Cr5IrTa6O24 (P2/m); r²SCAN+U; B_0 240 GPa
cubic TaOsO₆(100) surface (Fm-3m, #225); r²SCAN (remark: on (100), nearest to O); energy barrier for dissociating gaseous H₂ on the surface (r²SCAN) 0.66 eV; E_a(H₂* dissociation, r2SCAN) 0.80 eV; r2SCAN saddle-point energy for H₂ dissociation 0.66 eV
triclinic BaFeS₂O₈ (P-1, #2); r²SCAN+U; calculated density 3.90 g cm⁻³; energy above the convex hull of competing phases 17 meV per atom
triclinic Cd₃Na₁₄Sb₄O₂₀ (P1, #1); r²SCAN; B_0 86 GPa
BaMgI4 (I41/a); r²SCAN+rVV10; calculated density 4.42 g cm⁻³; energy above the convex hull of competing phases 47 meV per atom; cohesive energy of the solid 3.25 eV/atom
monoclinic In₄Rh₅Mg (C2/m, #12); r²SCAN; E_form -0.58 eV/atom
rhombohedral AuCsTe (R-3, #148); r²SCAN+rVV10; atomic volume 42.2 A^3/atom; vs experiment: AuCsTe (Pmma): volume = 39.55 Å³/atom (diffraction)
rhombohedral Zn₈Ni₉Ca₂ (R-3m, #166); r²SCAN; E_form -0.25 eV/atom